DFT results

Crystal  Symmetry  Theory  Volume [Å³ per atom]  experiment
Sr3ScIn12  P4/mmm, tetragonal  r2SCAN  26.7  -
Y5SiTe5  C2/m  r2SCAN+rVV10  30.6  -
BaCa2Ga2Al2  R-3m, rhombohedral  r2SCAN  27.2  -
In4S3  Pnnm, orthorhombic  r2SCAN+rVV10  25.3  -
Tl2CaInBr5  Cmc21, orthorhombic  r2SCAN+rVV10  34.9  -
KVO3  Pbcm, orthorhombic  r2SCAN  15.7  volume 15.87 Å³/atom (diffraction)
Sc3NbNi8  R3m, rhombohedral  r2SCAN  13.2  -
Na2MnTiSe4  P2/m  r2SCAN  21.6  -
Ba(SH)2  Pnma, orthorhombic  r2SCAN  23.6  -
KCeNbO5  C2/c, monoclinic  r2SCAN  17.8  -
BaCu2V2O8  I-42d, tetragonal  r2SCAN+U  12.8  volume 12.72 Å³/atom (diffraction)
Cu2CdSiSe3S  Cm, monoclinic  r2SCAN  21.5  -
CsAgBrF  P63mc  r2SCAN+rVV10  29.4  -
Cs3TlNp3Se8  R-3m, rhombohedral  r2SCAN+rVV10  34.9  -
TiNiB  Cmcm, orthorhombic  r2SCAN  10.4  -
TaCo2Cu  I4/mmm  r2SCAN  12.6  -
LiTaRuSi  F-43m, cubic  r2SCAN  13.6  -
NbCuGe  P4/nmm, tetragonal  r2SCAN  14.7  -
CuHg2F8  C2/m, monoclinic  r2SCAN  12.9  -
CuRuF5  Imm2, orthorhombic  r2SCAN  13.8  -
LaIrGe3  I4mm, tetragonal  r2SCAN  20.0  -
K2ReI4Cl2  C2/m, monoclinic  r2SCAN+rVV10  34.1  -
La4Te2S3  Cmce, orthorhombic  r2SCAN+rVV10  27.9  -
NiPtGe2  P21/m, monoclinic  r2SCAN  14.9  -